{"compound": "ZnSiN2", "space_group": "I-42d", "system": "(101) surface, ending in half a plane of N over Zn, from the bulk band edges", "method": "r2SCAN meta-GGA", "EA [eV]": 2.5}
{"compound": "bronze-phase TiO2", "system": "(010) surface plane, outermost layer TiO2, subsurface TiO2, from the bulk band edges", "method": "HSE06 hybrid DFT", "EA [eV]": 4.0, "experiment": "TiO2 (phase not stated): electron affinity 3.9 eV"}
{"compound": "BOS", "space_group": "P1", "system": "(01-1) surface, ending in 2 S over 2 B, from the bulk band edges", "method": "HSE06 hybrid DFT", "EA [eV]": 4.0}
{"compound": "tetragonal BeCu2SiTe4", "space_group": "I-42m", "system": "(001) surface plane, outermost layer half a plane of Cu, subsurface 2 Te, from the bulk band edges", "method": "r2SCAN+rVV10", "EA [eV]": 4.0}
{"compound": "monoclinic Ni5O8", "space_group": "C2/m", "system": "(110) surface plane, outermost layer O, subsurface O and Ni, from the bulk band edges", "method": "r2SCAN+U", "EA [eV]": 5.4}
{"compound": "tetragonal ZnAg2SiTe4", "space_group": "I-4", "system": "(112) surface plane, outermost layer Te, subsurface Ag2ZnSi, from the bulk band edges", "method": "r2SCAN+rVV10", "EA [eV]": 4.8}
{"compound": "cubic VHfF6", "space_group": "Fm-3m", "system": "(100) surface plane, outermost layer half a plane of F, subsurface HfVF4, 2 F and HfVF4, from the bulk band edges", "method": "HSE06 hybrid DFT", "EA [eV]": 2.0}
{"compound": "beta-Ga2O3", "system": "(100) surface plane, outermost layer O, subsurface GaO, from the bulk band edges", "method": "HSE06 hybrid DFT", "EA [eV]": 3.9, "experiment": "electron affinity 4 eV (single crystal, (100) face, photoemission spectroscopy)"}